Computed values

Formula, Space group, System, Functional, Remark, Result, experiment
CaSnP2O8, #12, -, DFT-HSE06, -, lattice constant a 8.069 Å; lattice constant b 5.271 Å; lattice constant c 7.220 Å, -
Co4Ga3Sn, R-3m, -, DFT-r2SCAN, -, lattice constant a 4.122 Å; lattice constant c 20.45 Å, -
TiMn4Sn, F-43m, -, DFT-PBEsol, -, lattice constant a 6.734 Å, -
Sr2Pd5Au5, #47, -, DFT-r2SCAN, -, lattice constant a 4.476 Å; lattice constant b 5.539 Å; lattice constant c 9.648 Å, -
MnCo2Sn, #225, "Pt atom occupying a Mn lattice site, 1 in 8", DFT-PBEsol, -, lattice constant a 5.925 Å; mean distance from the doped site to its 8 nearest neighbours 2.578 Å; change in volume per atom 1.249 %, -
Sc6BiO12, #148, -, DFT-PBEsol, -, lattice constant a 9.376 Å; lattice constant c 8.718 Å, -
LiUN2, #141, -, DFT-PBEsol, -, lattice constant a 4.324 Å; lattice constant c 11.01 Å, "a = 4.391, c = 11.044 Å (diffraction)"
Pb3S2Se, #123, "Al atom occupying a Pb lattice site (next to 5 S and 1 Se), 1 in 12", DFT-r2SCAN, "doubtful: the cells may differ in a second way, such as a distortion that only some of them made, so their differences needn't come from the stated change", lattice constant a 4.311 Å; lattice constant c 17.80 Å; change in volume per atom -0.509 %, -
WPt9Cu2, #123, "Co atom occupying a Cu lattice site, 1 in 8", DFT-r2SCAN, -, lattice constant a 3.899 Å; lattice constant c 11.62 Å; mean distance from the doped site to its 12 nearest neighbours 2.751 Å; change in volume per atom 0.073 %, -
CdHg3Te4, #160, -, DFT-r2SCAN, -, lattice constant a 4.652 Å; lattice constant c 45.48 Å, -
Ti6Ir7Al16, #225, "vanadium atom occupying a Ti lattice site, 1 in 6", DFT-r2SCAN, -, lattice constant a 12.06 Å; mean distance from the doped site to its 16 nearest neighbours 3.079 Å; change in volume per atom -0.457 %, -
NaBi3O4Br2, #38, -, DFT-HSE06, -, lattice constant a 5.549 Å; lattice constant b 5.557 Å; lattice constant c 12.79 Å; density 7.355 g/cm³; mean distance to the nearest neighbour 2.473 Å; shortest distance between two atoms 2.211 Å, -
Cd3ZnS4, #9, -, DFT-r2SCAN, -, lattice constant a 14.10 Å; lattice constant b 8.142 Å; lattice constant c 7.025 Å, -
FeBi2HfO6, P21/c, "Pb substituting for Bi, 1 in 8", DFT-r2SCAN, -, lattice constant a 5.601 Å; lattice constant b 5.900 Å; lattice constant c 9.657 Å; mean distance from the doped site to its 3 nearest neighbours 2.473 Å; change in volume per atom 0.029 %, -
Mg6CrS8, #225, -, DFT-r2SCAN, -, lattice constant a 10.32 Å, -
tungsten diboride, #166, "Ti atom occupying a W lattice site, 25% Ti", DFT-r2SCAN, -, lattice constant a 3.004 Å; lattice constant c 21.05 Å; mean distance from the doped site to its 10 nearest neighbours 2.350 Å; change in volume per atom 0.128 %, -
Au3Sn2Sb, -, "(110)-oriented film, about 13 Å thick (on the ordered crystal's own axes)", DFT-PBEsol, -, lattice constant a 6.836 Å; lattice constant b 6.947 Å; mean distance to the nearest neighbour 2.724 Å; height between the outermost atoms 11.24 Å, -
wurtzite ZnS, P63mc, "Te substituting for S, 25% Te", DFT-HSE06, -, lattice constant a 3.963 Å; lattice constant c 6.500 Å; mean distance from the doped site to its 4 nearest neighbours 2.581 Å; change in volume per atom 10.59 %, -
Mg2Cd2STe3, #1, "As atom occupying a Te lattice site (next to 3 Cd and 1 Mg), 1 in 12", DFT-r2SCAN, -, lattice constant a 4.387 Å; lattice constant b 7.739 Å; lattice constant c 7.750 Å; mean distance from the doped site to its 4 nearest neighbours 2.585 Å; change in volume per atom -1.463 %, -
ZrSn3S7Se, #1, "As atom occupying a S lattice site (site 3 of 7), 1 in 14", r2SCAN+D3(BJ), -, lattice constant a 3.705 Å; lattice constant b 6.420 Å; lattice constant c 12.32 Å; mean distance from the doped site to its 3 nearest neighbours 2.739 Å; change in volume per atom -0.217 %, -
Sr4N2FBr, #12, -, DFT-HSE06, -, lattice constant a 3.853 Å; lattice constant c 40.58 Å; density 4.560 g/cm³; mean distance to the nearest neighbour 2.705 Å; mean distance from Sr to its 3 nearest neighbours 2.599 Å, -
Co3Si, -, "(100)-oriented film, about 8 Å thick", DFT-PBEsol, -, lattice constant a 4.220 Å; lattice constant b 4.929 Å; mean distance to the nearest neighbour 2.408 Å; height between the outermost atoms 6.023 Å, -
YPdSn, #157, "Pt atom occupying a Pd lattice site (next to 6 Sn and 3 Y), 1 in 9", DFT-r2SCAN, -, lattice constant a 7.497 Å; lattice constant c 4.016 Å; mean distance from the doped site to its 9 nearest neighbours 2.873 Å; change in volume per atom -0.014 %, -
Zr5Ge3, #193, "Ti atom occupying a Zr lattice site (15-fold site), 1 in 20", DFT-r2SCAN, -, lattice constant a 8.064 Å; lattice constant c 5.610 Å; mean distance from the doped site to its 15 nearest neighbours 3.231 Å; change in volume per atom -0.739 %, -